First-principles data

In3SbP2 in I-4m2 was studied in WC (remark: without LO-TO splitting), where its ω_max(Γ) equals 299 cm-1. Experimentally, In3SbP2 (alloy, F-43m) has a highest zone-centre phonon of 295 cm⁻¹ (film, room-temperature Raman scattering). Co2Fe in C2/m (+0.75% uniaxial strain along [001]) was studied in MEAM (force field), where its cell volume per atom equals 11.4 Å³/atom.